Relaxed structures from a DFT study of Sr on Hf's site in HfSiO4 (I41/amd)

They can include metastable forms and reference structures, such as a clean host or a free molecule. Learned potentials proposed many of the starting structures, and made any amorphous part.

A periodic cell (Hf15O64Si16Sr, charge -2), relaxed in HSE06 with forces of up to 0.12 eV/Å left:
96
Lattice="6.5812 -6.5812 5.9708 6.5812 6.5812 5.9708 -6.5812 -6.5812 5.9708" pbc="T T T"
O -1.226 -1.652 2.675
O 1.226 -1.646 2.677
Si -0.001 -1.647 3.732
Hf 3.292 1.647 3.73
O 3.273 -2.859 4.131
O 3.274 -0.433 4.131
O 0.002 -2.873 4.788
O -0.004 -0.421 4.787
Hf -0.001 -4.931 5.233
Si 3.209 -1.646 5.212
O -4.495 -4.944 5.629
O 2.078 -4.93 5.65
O 4.495 -4.94 5.63
O 4.494 1.649 5.629
O -2.077 -4.929 5.652
O 2.077 1.636 5.65
O 1.964 -1.645 6.236
O 4.317 -1.646 6.346
Si -3.296 -4.932 6.717
Si 3.296 -4.932 6.717
Hf -0.001 -1.646 6.729
Sr 6.583 -1.649 6.717
Si 3.295 1.639 6.717
Hf 6.582 4.935 6.706
O 0 -6.144 7.15
O 6.585 -3.911 7.088
O 0.002 -3.727 7.126
O 6.577 0.616 7.09
O 6.578 -6.265 7.199
O 6.585 2.969 7.196
O -3.297 -6.15 7.784
O 3.298 -6.15 7.784
O -3.29 -3.731 7.803
O 3.286 -3.733 7.805
O 3.288 0.441 7.805
O 3.298 2.857 7.784
Hf -3.297 -8.227 8.2
Hf 3.296 -8.228 8.203
Si 6.581 -5.018 8.222
Si 0 -4.927 8.216
Hf 3.317 -1.646 8.207
Si 6.581 1.725 8.223
O -1.222 -8.229 8.572
O 1.222 -8.226 8.572
O -1.217 -1.647 8.631
O 1.216 -1.646 8.63
O 5.277 -1.648 8.828
O 7.885 -1.646 8.828
O 5.368 -4.951 9.303
O 7.794 -4.956 9.305
O -1.229 -4.891 9.264
O 1.228 -4.894 9.265
O 5.368 1.665 9.304
O 7.795 1.66 9.304
Si 0 -8.228 9.652
Hf 3.288 -4.934 9.704
Si 0 -1.647 9.703
Hf 3.287 1.642 9.704
Hf 9.875 1.643 9.701
Si 6.581 -1.647 9.753
O 3.303 -9.441 10.103
O 3.314 -7.014 10.1
O 3.245 -2.875 10.141
O 9.916 -2.874 10.14
O 3.248 -0.418 10.139
O 9.917 -0.418 10.14
O 0.001 -9.532 10.577
O -0.003 -6.924 10.577
O 0 -2.863 10.774
O 6.582 -2.869 10.833
O -0.001 -0.43 10.774
O 6.581 -0.424 10.832
Hf 0.002 -11.491 11.199
Si 3.372 -8.227 11.183
Hf 0.001 -4.965 11.2
Hf 6.58 -4.943 11.204
Si 3.281 -1.646 11.189
Si 9.882 -1.646 11.19
O 2.086 -4.937 11.602
O 4.504 -4.943 11.622
O 4.617 -8.235 12.208
O 2.263 -8.215 12.316
O 2.08 -1.644 12.279
O 4.497 -1.646 12.255
O 8.665 -1.646 12.256
O 11.082 -1.647 12.28
Si 3.286 -4.942 12.689
Hf 6.58 -1.647 12.688
O 6.58 -6.147 13.096
O 6.582 -3.731 13.12
O 3.298 -6.14 13.777
O 3.281 -3.722 13.754
Hf 3.263 -8.227 14.175
Si 6.581 -4.947 14.186
O 5.354 -4.98 15.237
O 7.809 -4.983 15.235

A periodic cell (Hf15O64Si16Sr, charge -1, net moment 1 μB), relaxed in HSE06 with forces of up to 0.21 eV/Å left:
96
Lattice="6.5812 -6.5812 5.9708 6.5812 6.5812 5.9708 -6.5812 -6.5812 5.9708" pbc="T T T"
O -1.222 -1.673 2.669
O 1.222 -1.671 2.668
Si 0 -1.651 3.73
Hf 3.278 1.64 3.718
O 3.288 -2.86 4.133
O 3.27 -0.432 4.126
O 0.001 -2.889 4.774
O -0.001 -0.424 4.783
Si 3.214 -1.643 5.212
Hf -0.001 -4.936 5.273
O -4.499 -4.944 5.628
O -2.078 -4.929 5.649
O 2.077 -4.93 5.647
O 4.499 -4.942 5.628
O 2.106 1.636 5.637
O 4.551 1.594 5.694
O 1.965 -1.659 6.23
O 4.323 -1.61 6.349
Si -3.298 -4.933 6.715
Si 3.297 -4.933 6.714
Sr 6.582 -1.716 6.706
Hf 0.002 -1.637 6.724
Si 3.299 1.633 6.73
Hf 6.581 4.954 6.694
O 6.583 -3.929 7.085
O 0 -3.721 7.124
O 6.581 2.947 7.146
O 6.58 -6.275 7.21
O -0.001 -6.137 7.152
O 6.571 0.592 7.17
O -3.302 -6.148 7.786
O 3.302 -6.148 7.785
O -3.298 -3.733 7.802
O 3.296 -3.733 7.801
O 3.275 0.439 7.82
O 3.293 2.857 7.787
Hf -3.291 -8.23 8.198
Hf 3.291 -8.229 8.196
Si 6.581 -5.028 8.225
Si 0 -4.918 8.208
Hf 3.31 -1.647 8.206
Si 6.579 1.835 8.281
O -1.221 -8.213 8.572
O 1.221 -8.212 8.573
O -1.217 -1.634 8.622
O 1.217 -1.633 8.623
O 5.282 -1.638 8.82
O 7.88 -1.634 8.82
O 5.371 -4.953 9.307
O 7.792 -4.955 9.306
O -1.224 -4.882 9.268
O 1.224 -4.883 9.267
O 5.353 1.679 9.289
O 7.808 1.673 9.285
Si 0 -8.217 9.652
Hf 3.303 -4.942 9.688
Si 0 -1.628 9.689
Hf 3.257 1.639 9.71
Hf 9.906 1.638 9.71
Si 6.58 -1.639 9.756
O 3.291 -9.44 10.104
O 3.313 -7.013 10.096
O 3.234 -2.889 10.149
O 9.928 -2.89 10.149
O 3.248 -0.426 10.14
O 9.915 -0.426 10.139
O 0 -9.53 10.57
O 0 -6.92 10.6
O 0 -2.854 10.752
O 6.582 -2.865 10.829
O 0 -0.426 10.775
O 6.58 -0.411 10.83
Hf 0.002 -4.926 11.115
Hf -0.001 -11.495 11.19
Si 3.367 -8.224 11.182
Hf 6.582 -4.938 11.206
Si 3.28 -1.653 11.191
Si 9.883 -1.653 11.191
O 4.478 -4.944 11.608
O 2.034 -4.987 11.66
O 4.616 -8.243 12.201
O 2.258 -8.188 12.32
O 2.077 -1.652 12.279
O 11.085 -1.653 12.279
O 4.498 -1.648 12.256
O 8.664 -1.647 12.255
Si 3.283 -4.948 12.699
Hf 6.582 -1.646 12.689
O 6.581 -6.138 13.082
O 6.582 -3.728 13.114
O 3.307 -6.142 13.789
O 3.287 -3.725 13.757
Hf 3.27 -8.227 14.177
Si 6.581 -4.943 14.179
O 5.359 -4.982 15.233
O 7.803 -4.983 15.234

A periodic cell (Hf15O64Si16Sr, charge -1, net moment 1 μB), relaxed in HSE06 with forces of up to 0.12 eV/Å left:
96
Lattice="6.5812 -6.5812 5.9708 6.5812 6.5812 5.9708 -6.5812 -6.5812 5.9708" pbc="T T T"
O -1.226 -1.646 2.679
O 1.227 -1.645 2.679
Si 0 -1.645 3.73
Hf 3.293 1.649 3.727
O 3.279 -2.86 4.115
O 3.279 -0.43 4.116
O 0.001 -2.855 4.811
O -0.001 -0.434 4.81
Hf 0.001 -4.935 5.236
Si 3.217 -1.645 5.172
O -4.493 -4.936 5.626
O -2.077 -4.918 5.648
O 2.077 -4.919 5.647
O 4.492 -4.936 5.626
O 2.077 1.629 5.647
O 4.493 1.647 5.625
O 2.006 -1.648 6.246
O 4.314 -1.645 6.336
Si -3.296 -4.922 6.715
Si 3.295 -4.923 6.715
Hf 0 -1.644 6.722
Sr 6.581 -1.645 6.712
Si 3.295 1.634 6.715
Hf 6.582 4.937 6.701
O -0.001 -6.137 7.146
O 6.582 -3.906 7.094
O -0.001 -3.714 7.127
O 6.579 0.617 7.094
O 6.577 -6.259 7.188
O 6.586 2.97 7.188
O -3.297 -6.141 7.782
O 3.298 -6.141 7.782
O -3.291 -3.715 7.8
O 3.29 -3.716 7.8
O 3.292 0.427 7.801
O 3.298 2.852 7.782
Hf -3.294 -8.226 8.183
Hf 3.293 -8.225 8.182
Si 6.58 -5.02 8.223
Si -0.001 -4.921 8.214
Si 6.582 1.731 8.223
Hf 3.306 -1.646 8.251
O -1.223 -8.226 8.571
O 1.223 -8.226 8.571
O -1.213 -1.645 8.621
O 1.214 -1.645 8.621
O 5.289 -1.646 8.812
O 7.874 -1.643 8.812
O 5.368 -4.961 9.308
O 7.793 -4.963 9.307
O -1.229 -4.887 9.264
O 1.228 -4.888 9.264
O 5.369 1.675 9.307
O 7.795 1.672 9.308
Si 0 -8.226 9.649
Hf 3.286 -4.931 9.699
Si 0 -1.645 9.704
Hf 3.286 1.643 9.699
Hf 9.876 1.642 9.698
Si 6.581 -1.644 9.762
O 3.303 -9.44 10.087
O 3.302 -7.01 10.086
O 3.255 -2.863 10.136
O 9.908 -2.865 10.136
O 3.255 -0.424 10.135
O 9.908 -0.426 10.135
O 0 -9.526 10.583
O 0 -6.926 10.582
O 0 -2.861 10.769
O 6.582 -2.866 10.831
O 0 -0.428 10.769
O 6.58 -0.423 10.831
Si 3.365 -8.224 11.143
Hf -0.001 -11.495 11.198
Hf 0.003 -4.957 11.199
Hf 6.581 -4.935 11.207
Si 3.282 -1.643 11.198
Si 9.881 -1.645 11.198
O 4.504 -4.951 11.618
O 2.089 -4.935 11.597
O 4.575 -8.221 12.217
O 2.268 -8.224 12.306
O 2.08 -1.642 12.279
O 4.5 -1.644 12.257
O 8.662 -1.645 12.257
O 11.083 -1.646 12.279
Si 3.286 -4.947 12.686
Hf 6.581 -1.645 12.695
O 6.583 -6.156 13.098
O 6.582 -3.734 13.116
O 3.291 -6.153 13.772
O 3.284 -3.728 13.752
Hf 3.275 -8.223 14.221
Si 6.582 -4.949 14.185
O 5.353 -4.982 15.235
O 7.811 -4.983 15.235

A periodic cell (Hf15O64Si16Sr), relaxed in DD-RSH-CAM with forces of up to 0.15 eV/Å left:
96
Lattice="6.5812 -6.5812 5.9708 6.5812 6.5812 5.9708 -6.5812 -6.5812 5.9708" pbc="T T T"
O -1.184 -1.716 2.629
O 1.227 -1.668 2.727
Si -0.027 -1.67 3.741
Hf 3.291 1.626 3.755
O 3.272 -2.833 4.138
O 3.236 -0.437 4.142
O -0.13 -2.859 4.833
O -0.135 -0.464 4.81
Hf -0.009 -4.944 5.239
Si 3.123 -1.638 5.221
O -4.478 -4.932 5.637
O 2.077 -4.867 5.637
O 4.491 -4.901 5.63
O 4.508 1.617 5.642
O -2.083 -4.91 5.659
O 2.095 1.629 5.662
O 1.853 -1.665 6.196
O 4.206 -1.588 6.365
Si -3.292 -4.907 6.731
Si 3.289 -4.89 6.702
Hf -0.078 -1.66 6.705
Si 3.308 1.628 6.726
Hf 6.626 4.928 6.73
Sr 6.414 -1.732 6.789
O 0.048 -6.146 7.15
O 6.66 -3.963 7.105
O 6.595 0.604 7.052
O 6.571 -6.282 7.219
O -0.068 -3.734 7.17
O 6.606 2.924 7.158
O 3.288 -6.117 7.727
O -3.268 -6.116 7.808
O -3.332 -3.701 7.814
O 3.287 -3.706 7.809
O 3.27 0.447 7.828
O 3.337 2.846 7.774
Hf 3.365 -8.217 8.108
Hf -3.275 -8.211 8.243
Si 0.013 -4.952 8.23
Si 6.605 -5.046 8.246
Si 6.581 1.69 8.212
Hf 3.288 -1.619 8.265
O 1.291 -8.366 8.506
O -1.207 -1.643 8.636
O 1.199 -1.649 8.612
O -1.128 -8.124 8.703
O 7.876 -1.658 8.778
O 5.274 -1.65 8.877
O -1.162 -5.033 9.346
O 7.794 -5.016 9.341
O 1.23 -4.902 9.286
O 5.394 -4.921 9.308
O 5.374 1.641 9.29
O 7.775 1.678 9.302
Si 0.151 -8.429 9.61
Hf 3.319 -4.876 9.677
Si 0.019 -1.64 9.695
Hf 3.281 1.645 9.705
Hf 9.872 1.675 9.707
Si 6.598 -1.655 9.759
O 3.483 -6.962 9.939
O 3.257 -9.4 10.07
O 9.959 -2.859 10.154
O 3.254 -2.836 10.174
O 3.254 -0.416 10.176
O 9.935 -0.423 10.152
O 0.002 -9.607 10.615
O 0.71 -7.177 10.679
O 6.622 -2.862 10.842
O 0.018 -2.848 10.77
O 0.027 -0.46 10.784
O 6.619 -0.441 10.831
Si 3.255 -8.111 10.996
Hf 0.007 -11.566 11.221
Hf 6.576 -4.949 11.223
Hf 0.044 -4.84 11.245
Si 3.312 -1.626 11.237
Si 9.921 -1.64 11.202
O 1.713 -7.713 11.533
O 4.501 -4.951 11.632
O 2.114 -4.9 11.603
O 8.707 -1.641 12.235
O 4.126 -8.196 12.32
O 2.119 -1.636 12.328
O 4.522 -1.633 12.31
O 11.125 -1.644 12.26
Si 3.296 -4.936 12.703
Hf 6.617 -1.653 12.674
O 6.552 -6.17 13.092
O 6.555 -3.751 13.14
O 3.22 -6.146 13.777
O 3.32 -3.726 13.778
Si 6.569 -4.979 14.188
Hf 3.305 -8.207 14.333
O 5.352 -5.023 15.238
O 7.793 -5 15.235

A periodic cell (Hf15O64Si16Sr, charge -1, net moment 1 μB), relaxed in DD-RSH-CAM with forces of up to 0.27 eV/Å left:
96
Lattice="6.5812 -6.5812 5.9708 6.5812 6.5812 5.9708 -6.5812 -6.5812 5.9708" pbc="T T T"
O -1.212 -1.645 2.691
O 1.23 -1.645 2.682
Si 0.013 -1.644 3.734
Hf 3.298 1.674 3.717
O 3.28 -2.862 4.072
O 3.281 -0.426 4.072
O 0.043 -2.847 4.812
O 0.043 -0.442 4.812
Si 3.168 -1.644 5.066
Hf 0.007 -4.934 5.235
O -4.486 -4.922 5.625
O -2.081 -4.911 5.644
O 4.484 -4.922 5.629
O 4.484 1.633 5.629
O 2.089 -4.91 5.652
O 2.089 1.62 5.652
O 2.073 -1.644 6.229
O 4.197 -1.645 6.317
Si -3.293 -4.918 6.708
Si 3.297 -4.91 6.722
Hf -0.025 -1.644 6.731
Sr 6.585 -1.644 6.716
Si 3.297 1.621 6.722
Hf 6.571 4.937 6.706
O 0.003 -6.127 7.146
O 6.569 -3.916 7.093
O 0.014 -3.72 7.131
O 6.568 0.627 7.094
O 6.586 -6.257 7.197
O 6.586 2.969 7.197
O -3.295 -6.133 7.76
O 3.299 -6.127 7.785
O -3.288 -3.727 7.8
O 3.301 -3.713 7.814
O 3.301 0.424 7.814
O 3.299 2.838 7.785
Hf -3.291 -8.226 8.138
Hf 3.299 -8.225 8.199
Si 6.583 -5.021 8.222
Si 0.004 -4.92 8.215
Si 6.583 1.733 8.223
Hf 3.303 -1.645 8.351
O -1.215 -8.226 8.554
O 1.214 -8.226 8.579
O -1.208 -1.645 8.619
O 1.207 -1.645 8.632
O 5.284 -1.645 8.827
O 7.87 -1.644 8.821
O 5.38 -4.968 9.308
O 7.791 -4.954 9.301
O -1.22 -4.884 9.258
O 1.223 -4.899 9.265
O 5.38 1.681 9.308
O 7.791 1.666 9.301
Si -0.011 -8.226 9.643
Hf 3.289 -4.955 9.706
Si -0.012 -1.644 9.704
Hf 9.88 1.618 9.688
Hf 3.289 1.666 9.706
Si 6.586 -1.645 9.76
O 3.312 -9.425 10.1
O 3.312 -7.026 10.1
O 9.911 -2.858 10.143
O 9.911 -0.431 10.142
O 3.241 -2.856 10.161
O 3.241 -0.433 10.16
O -0.041 -9.513 10.582
O -0.042 -6.938 10.582
O -0.006 -2.853 10.769
O 6.582 -2.859 10.832
O -0.006 -0.436 10.769
O 6.582 -0.43 10.832
Hf -0.002 -11.493 11.196
Si 3.369 -8.225 11.182
Hf -0.002 -4.958 11.197
Hf 6.588 -4.937 11.206
Si 3.275 -1.644 11.22
Si 9.882 -1.644 11.198
O 4.5 -4.959 11.615
O 2.095 -4.948 11.595
O 4.608 -8.226 12.211
O 2.265 -8.225 12.311
O 2.077 -1.644 12.284
O 4.495 -1.644 12.254
O 8.674 -1.644 12.262
O 11.072 -1.644 12.286
Si 3.288 -4.952 12.679
Hf 6.591 -1.645 12.686
O 6.595 -6.15 13.102
O 6.584 -3.743 13.117
O 3.286 -3.737 13.731
O 3.293 -6.142 13.771
Hf 3.256 -8.226 14.18
Si 6.585 -4.95 14.185
O 5.361 -4.986 15.229
O 7.804 -4.971 15.236

A periodic cell (Hf15O64Si16Sr, charge -2), relaxed in DD-RSH-CAM:
96
Lattice="6.5812 -6.5812 5.9708 6.5812 6.5812 5.9708 -6.5812 -6.5812 5.9708" pbc="T T T"
O -1.219 -1.652 2.677
O 1.218 -1.646 2.678
Si -0.001 -1.647 3.731
Hf 3.293 1.647 3.73
O 3.268 -2.851 4.132
O 3.268 -0.441 4.132
O 0.002 -2.865 4.786
O -0.003 -0.429 4.785
Hf -0.001 -4.93 5.234
Si 3.203 -1.646 5.212
O -4.487 -4.942 5.631
O 4.487 -4.939 5.631
O 4.486 1.648 5.631
O -2.084 -4.929 5.653
O 2.085 -4.93 5.651
O 2.084 1.636 5.652
O 1.964 -1.645 6.233
O 4.303 -1.646 6.344
Si -3.295 -4.932 6.717
Si 3.295 -4.932 6.717
Hf -0.001 -1.647 6.729
Sr 6.582 -1.647 6.717
Si 3.295 1.64 6.717
Hf 6.582 4.934 6.705
O 6.585 -3.925 7.09
O 0.002 -3.734 7.128
O 6.577 0.63 7.091
O 6.578 -6.265 7.202
O 0 -6.135 7.151
O 6.584 2.969 7.199
O -3.297 -6.143 7.782
O 3.298 -6.143 7.782
O -3.291 -3.739 7.802
O 3.287 -3.74 7.803
O 3.288 0.448 7.803
O 3.297 2.85 7.782
Hf -3.298 -8.227 8.2
Hf 3.297 -8.228 8.202
Si 6.581 -5.025 8.222
Si 0 -4.927 8.216
Hf 3.319 -1.646 8.209
Si 6.581 1.731 8.223
O -1.215 -8.229 8.57
O 1.215 -8.226 8.569
O -1.21 -1.647 8.634
O 1.209 -1.646 8.633
O 5.284 -1.648 8.834
O 7.878 -1.646 8.834
O 5.375 -4.957 9.301
O 7.786 -4.961 9.303
O -1.222 -4.894 9.262
O 1.221 -4.897 9.264
O 5.376 1.669 9.302
O 7.787 1.666 9.302
Si 0 -8.228 9.647
Hf 3.288 -4.934 9.704
Si 0 -1.647 9.703
Hf 3.287 1.642 9.704
Hf 9.875 1.642 9.701
Si 6.581 -1.647 9.758
O 3.309 -9.433 10.105
O 3.318 -7.022 10.102
O 3.248 -2.868 10.143
O 9.913 -2.867 10.142
O 3.25 -0.426 10.141
O 9.914 -0.426 10.142
O 0.001 -9.525 10.571
O -0.003 -6.931 10.571
O 0 -2.856 10.772
O 6.582 -2.861 10.836
O -0.001 -0.437 10.772
O 6.581 -0.431 10.835
Hf 0.001 -11.49 11.196
Si 3.378 -8.227 11.183
Hf 0 -4.966 11.198
Hf 6.58 -4.944 11.205
Si 3.28 -1.646 11.19
Si 9.882 -1.646 11.19
O 2.094 -4.937 11.603
O 4.497 -4.943 11.623
O 4.617 -8.234 12.205
O 2.277 -8.216 12.314
O 2.087 -1.644 12.278
O 4.489 -1.646 12.254
O 8.674 -1.646 12.255
O 11.075 -1.647 12.278
Si 3.286 -4.941 12.688
Hf 6.58 -1.646 12.688
O 6.58 -6.14 13.098
O 6.582 -3.739 13.121
O 3.297 -6.132 13.775
O 3.282 -3.729 13.752
Hf 3.263 -8.227 14.178
Si 6.581 -4.947 14.186
O 5.361 -4.977 15.234
O 7.802 -4.98 15.233

A periodic cell (Hf15O64Si16Sr, charge -1, net moment 1 μB), relaxed in DD-RSH-CAM with forces of up to 0.21 eV/Å left:
96
Lattice="6.5812 -6.5812 5.9708 6.5812 6.5812 5.9708 -6.5812 -6.5812 5.9708" pbc="T T T"
O -1.214 -1.674 2.67
O 1.214 -1.672 2.67
Si 0 -1.65 3.731
Hf 3.275 1.64 3.723
O 3.283 -2.851 4.135
O 3.264 -0.438 4.126
O 0.001 -2.877 4.776
O -0.001 -0.43 4.782
Si 3.207 -1.641 5.211
Hf -0.001 -4.934 5.27
O -4.492 -4.944 5.63
O 4.492 -4.943 5.63
O 2.114 1.639 5.639
O -2.086 -4.931 5.654
O 2.086 -4.931 5.653
O 4.552 1.596 5.689
O 1.967 -1.656 6.231
O 4.309 -1.612 6.344
Si -3.299 -4.934 6.717
Si 3.298 -4.933 6.716
Sr 6.582 -1.733 6.707
Hf 0 -1.633 6.719
Si 3.308 1.635 6.723
Hf 6.581 4.946 6.698
O 0 -6.128 7.148
O 6.582 -3.957 7.088
O 0 -3.726 7.121
O 6.582 2.935 7.149
O 6.58 -6.283 7.211
O 6.575 0.585 7.204
O -3.302 -6.14 7.786
O 3.302 -6.141 7.786
O -3.3 -3.74 7.802
O 3.298 -3.741 7.802
O 3.286 0.449 7.814
O 3.296 2.85 7.782
Hf -3.293 -8.232 8.199
Hf 3.293 -8.232 8.199
Si 6.581 -5.045 8.229
Si 0 -4.917 8.199
Hf 3.316 -1.643 8.209
Si 6.58 1.865 8.308
O -1.213 -8.212 8.571
O 1.213 -8.211 8.571
O -1.209 -1.633 8.623
O 1.21 -1.633 8.623
O 5.288 -1.635 8.823
O 7.874 -1.633 8.823
O 5.378 -4.964 9.307
O 7.784 -4.966 9.308
O -1.213 -4.882 9.261
O 1.213 -4.883 9.261
O 5.357 1.69 9.296
O 7.804 1.685 9.294
Si 0 -8.216 9.65
Hf 3.306 -4.942 9.694
Si 0 -1.626 9.687
Hf 3.26 1.641 9.708
Hf 9.902 1.641 9.707
Si 6.581 -1.637 9.756
O 3.297 -9.432 10.106
O 3.319 -7.019 10.096
O 3.237 -2.88 10.147
O 9.925 -2.88 10.147
O 3.248 -0.432 10.141
O 9.915 -0.432 10.141
O 0 -9.526 10.563
O 0 -6.925 10.595
O 0 -2.848 10.745
O 6.582 -2.856 10.829
O 0 -0.434 10.774
O 6.581 -0.42 10.833
Hf 0.001 -4.92 11.097
Hf 0 -11.499 11.183
Si 3.374 -8.222 11.181
Hf 6.581 -4.938 11.209
Si 3.279 -1.652 11.19
Si 9.884 -1.653 11.19
O 4.468 -4.942 11.611
O 2.031 -4.986 11.659
O 4.614 -8.239 12.201
O 2.272 -8.191 12.314
O 2.083 -1.652 12.276
O 11.08 -1.653 12.277
O 4.488 -1.648 12.255
O 8.675 -1.647 12.255
Si 3.274 -4.946 12.694
Hf 6.581 -1.648 12.687
O 6.581 -6.131 13.085
O 6.582 -3.735 13.115
O 3.296 -6.132 13.784
O 3.284 -3.731 13.752
Hf 3.266 -8.224 14.178
Si 6.581 -4.943 14.178
O 5.365 -4.98 15.231
O 7.797 -4.98 15.231

A periodic cell (Hf15O64Si16Sr, charge -1, net moment 1 μB), relaxed in HSE06:
96
Lattice="6.5812 -6.5812 5.9708 6.5812 6.5812 5.9708 -6.5812 -6.5812 5.9708" pbc="T T T"
O -1.241 -1.647 2.688
O 1.221 -1.645 2.68
Si -0.006 -1.646 3.734
Hf 3.285 1.633 3.744
O 3.268 -2.855 4.127
O 3.269 -0.435 4.127
O -0.026 -2.866 4.796
O -0.028 -0.424 4.795
Hf -0.004 -4.935 5.236
Si 3.195 -1.645 5.207
O -4.495 -4.954 5.617
O -2.081 -4.933 5.65
O 2.079 -4.925 5.649
O 4.493 -4.929 5.632
O 2.079 1.634 5.649
O 4.492 1.64 5.632
O 1.951 -1.644 6.227
O 4.289 -1.646 6.349
Si -3.303 -4.929 6.708
Si 3.294 -4.928 6.72
Hf 0.016 -1.645 6.74
Sr 6.51 -1.645 6.726
Si 3.294 1.638 6.72
Hf 6.59 4.936 6.71
O -0.003 -6.142 7.149
O 6.621 -3.91 7.086
O -0.007 -3.723 7.126
O 6.618 0.619 7.086
O 6.566 -6.261 7.2
O 6.568 2.971 7.2
O -3.34 -3.679 7.746
O -3.297 -6.124 7.797
O 3.297 -6.147 7.785
O 3.281 -3.728 7.806
O 3.283 0.438 7.807
O 3.296 2.857 7.787
Hf -3.292 -8.227 8.199
Hf 3.291 -8.226 8.164
Si 6.584 -5.016 8.223
Si -0.007 -4.925 8.214
Hf 3.312 -1.645 8.215
Si 6.584 1.726 8.223
O -1.218 -8.228 8.578
O 1.232 -8.226 8.577
O 1.219 -1.645 8.629
O -1.208 -1.646 8.653
O 5.276 -1.646 8.836
O 7.891 -1.646 8.806
O 7.794 -4.961 9.309
O -1.243 -4.88 9.256
O 1.22 -4.893 9.264
O 5.368 -4.938 9.3
O 5.368 1.65 9.301
O 7.794 1.669 9.309
Si 0.007 -8.226 9.653
Hf 3.285 -4.903 9.696
Si 0.017 -1.645 9.715
Si 6.592 -1.646 9.749
Hf 3.285 1.614 9.696
Hf 9.865 1.658 9.715
O 3.319 -9.454 10.119
O 3.326 -6.998 10.115
O 3.245 -2.866 10.142
O 9.925 -2.868 10.139
O 3.245 -0.424 10.142
O 9.925 -0.422 10.138
O 0.013 -9.528 10.585
O 0.009 -6.925 10.584
O 0.012 -2.861 10.783
O 6.595 -2.865 10.83
O 0.012 -0.43 10.783
O 6.595 -0.426 10.83
Si 3.484 -8.225 11.12
Hf -0.001 -11.499 11.198
Hf -0.001 -4.955 11.198
Hf 6.578 -4.938 11.207
Si 3.283 -1.645 11.197
Si 9.889 -1.645 11.198
O 2.086 -4.92 11.587
O 4.501 -4.939 11.62
O 2.243 -8.217 12.234
O 4.588 -8.227 12.261
O 2.089 -1.645 12.293
O 4.498 -1.646 12.262
O 8.671 -1.644 12.254
O 11.086 -1.645 12.281
Si 3.278 -4.944 12.677
Hf 6.581 -1.645 12.687
O 6.573 -6.149 13.097
O 6.579 -3.729 13.12
O 3.24 -6.196 13.713
O 3.283 -3.749 13.768
Si 6.574 -4.947 14.185
Hf 3.303 -8.228 14.263
O 5.337 -4.991 15.227
O 7.801 -4.979 15.236
